Calculated properties

We ran GGA-PBE on MnZnO2 (#26) (-3% biaxial strain in the (001) plane) and found that its cell parameter a is 3.236 Å, its lattice parameter b is 5.615 Å, its lattice parameter c is 5.567 Å, its density is 5.000 g/cm³, its mean distance to the closest neighbouring atom is 2.006 Å and its minimum first-shell coordination distance d_min of O is 1.993 Å.
We ran GGA-PBEsol on VMo4Si10 (#139) (at 2.5 GPa) and found that its electronic density of states near the Fermi level (within about 0.4 eV) is 0.202 states/eV per atom.
We ran GGA-PBE on Hf3Ti4N7 (#166) (+1.6% biaxial strain in the (0001) plane) and found that its electronic density of states near the Fermi level (within about 0.4 eV) is 0.394 states/eV per atom, its strain energy is 7.586 meV/atom and its avg. in-plane stress (+ = tension) is 7.332 GPa.
When Hf2TiO6 (#71) is calculated with GGA-PBEsol, the calculated lowest direct bandgap is 1.668 eV.
When Pb2HfNbO6 (#123) (+2.25% biaxial strain in the (100) plane, other dimensions held) is calculated with CHGNet 0.3.0 (machine-learned potential), the strain energy is 14.26 meV/atom and the avg. in-plane stress (+ = tension) is 7.111 GPa.
We ran r²SCAN on Li4YNbN4 (#10) (remark: doubtful) and found that its me* is 0.59 m₀.
When ZrSn3O8 (#3) is calculated with B3LYP, the calculated lowest direct bandgap is 4.138 eV.
We ran GGA-PBE on In3GaN4 (#221) and found that its incompressibility is 165 GPa.
When Li2Co3NbO8 (R-3m) (-3% uniaxial strain along [1-100], other dimensions held) is calculated with GGA-PBE, the mean distance to the closest neighbouring atom is 1.903 Å, the minimum first-shell coordination distance d_min of Co is 1.906 Å and the first-shell Co bond distance (max.) is 1.944 Å.
When HfZrTi2NbN5 (#44) is calculated with r²SCAN, the electronic density of states near the Fermi level (within about 0.2 eV) is 0.402 states/eV per atom.
When NbTaCSi (Pmm2) is calculated with GGA-PBEsol, the volume per atom is 14.2 Å3/atom.
When a freestanding sheet of RuNiBr6 is calculated with GGA-PBE, the ionization potential (IP) is 5.80 eV.
We ran PET-MAD-S 1.6 (machine-learned potential) on Nb3W3Co6Ag (Cm) (+4.5% shear strain between [010] and [001]) and found that its strain energy is 7.270 meV/atom and its shear stress is 3.780 GPa.
We ran GGA-PBEsol on NbTaSi2 (#71) and found that its formation energy per atom is -0.35 eV atom⁻¹.
When Li3N (#191) is calculated with GGA-PBEsol, the volume per atom is 10.8 Å3/atom. Experiment gives it a volume of 11.36 Å³/atom (diffraction).
When MgGeO2 (#129) is calculated with HSEsol, the calculated lowest direct bandgap is 3.037 eV.
When Hg5S3SeTe (#160) (-4.5% biaxial strain in the (0001) plane) is calculated with GGA-PBEsol, the cell parameter a is 4.089 Å, the lattice parameter c is 55.01 Å, the density is 8.166 g/cm³, the mean distance to the closest neighbouring atom is 2.549 Å, the minimum first-shell coordination distance d_min of Hg is 2.488 Å and the first-shell Hg bond distance (max.) is 2.781 Å.
We ran RPBE on Rb2SbBr6 (#225) (-3% biaxial strain in the (001) plane) and found that its electronic density of states near the Fermi level (within about 0.2 eV) is 0.312 states/eV per atom.
We ran rev-vdW-DF2 on SbBN2 (#35) and found that its density is 5.254 g/cm³, its mean distance to the closest neighbouring atom is 1.621 Å, its cell parameter a is 2.807 Å, its lattice parameter b is 6.170 Å, its lattice parameter c is 5.861 Å and its average distance from the Sb site to its 3 nearest neighbors is 2.147 Å.
We ran GGA-PBE on In2GaAlN4 (#8) and found that its formation energy per atom is -0.29 eV atom⁻¹.
We ran PET-MAD-S 1.6 (machine-learned potential) on Mg2Cd2HgSe5 (#160) and found that its formation energy per atom is -0.94 eV atom⁻¹.
We ran GGA-PBEsol on VFeN2 (P-4m2) and found that its magnetic moment per atom is 0.15 μB/atom.
When TiTaO4 (#65) (at 10 GPa) is calculated with LDA+U, the electronic density of states near the Fermi level (within about 0.2 eV) is 0.454 states/eV per atom, the spin polarization around the Fermi energy is 45.40 % and the maximum atom-resolved spin moment is 0.350 μ_B.
We ran GGA-PBE on A15 V3Pt (+1% uniaxial strain along [001]) and found that its electronic density of states near the Fermi level (within about 0.2 eV) is 1.397 states/eV per atom, its strain energy is 1.402 meV/atom and its uniaxial tensile stress (negative in compression) is 3.334 GPa.
When TiNbAlC (#187) (P-6m2 order with 0% unlike pairs) is calculated with SCAN (remark: doubtful: it includes the strain energy of another functional's geometry), the formation energy per atom is -0.72 eV atom⁻¹.
We ran PW91 on K6HgTe4 (#186) and found that its orientationally averaged effective hole mass (harmonic average) is 0.784 m₀.
When Pb4SeTe3 (#156) is calculated with SCAN, the formation energy per atom is -0.30 eV atom⁻¹.
We ran SevenNet-l3i5 (machine-learned potential) on K4CdP2 (#166) (remark: without LO-TO splitting) and found that its highest Γ-point phonon frequency is 303 cm^-1. Measurements on K4CdP2 (R-3m) find a highest zone-centre phonon of 355 cm⁻¹ (powder, far-infrared absorption).
When InScN2 (#156) (P3m1 order with 38% unlike pairs) is calculated with GGA-PBEsol (remark: doubtful: it includes the strain energy of another functional's geometry), the formation energy per atom is -0.89 eV atom⁻¹.
We ran GGA-PBE on KBa6Sc (#187) and found that its formation energy per atom is 0.23 eV atom⁻¹.
We ran rev-vdW-DF2 on B6N5P (#38) and found that its me* is 0.43 m₀.
When K2NiO2 (I4/mmm) (-1.2% biaxial strain in the (001) plane) is calculated with PW91 (remark: without LO-TO splitting), the highest Γ-point phonon frequency is 796 cm^-1.